DFT results

| Compound | Space group | Case | Functional | Remark | Cell volume per atom [A^3/atom] | observed |
|---|---|---|---|---|---|---|
| silver cadmium indium selenide (AgCd2InSe4) | Cm | - | vdW-DF-C09 | - | 28.1 | - |
| strontium hafnium oxide (SrHfO3) | Cmcm | - | PBEsol | - | 13.4 | - |
| magnesium copper nickel oxide (Mg5CuNi2O8) | P4/mmm | - | r2SCAN+rVV10 | doubtful | 9.1 | - |
| VFeCu4 intermetallic | Cmmm | - | r²SCAN | doubtful | 12.0 | - |
| chromium heminitride (Cr2N) | P4_2/mnm | - | r²SCAN | - | 9.6 | Cr2N (P-31m): volume 9.97 Å³/atom (diffraction) |
| V10Ru | C2/m | - | MACE-MPA-0 (machine-learned potential) | - | 13.4 | - |
| ordered Cd0.5Hg0.5Se | P4/mmm | - | r²SCAN | - | 23.5 | - |
| Pb4CdS2Se3 | R3m | - | PET-OMat-S (machine-learned potential) | - | 27.5 | - |
| uranium copper phosphide (UCuP2) | I4/mmm | - | PBEsol | - | 15.8 | - |
| Cu2RhCl6 | R-3 | - | rVV10 | - | 21.3 | - |
| Ni5In | Cmmm | spins alternating (100) planes | r²SCAN | - | 11.9 | - |
| TiZnSn intermetallic | P6_3/mmc | - | HSE06 | - | 18.0 | - |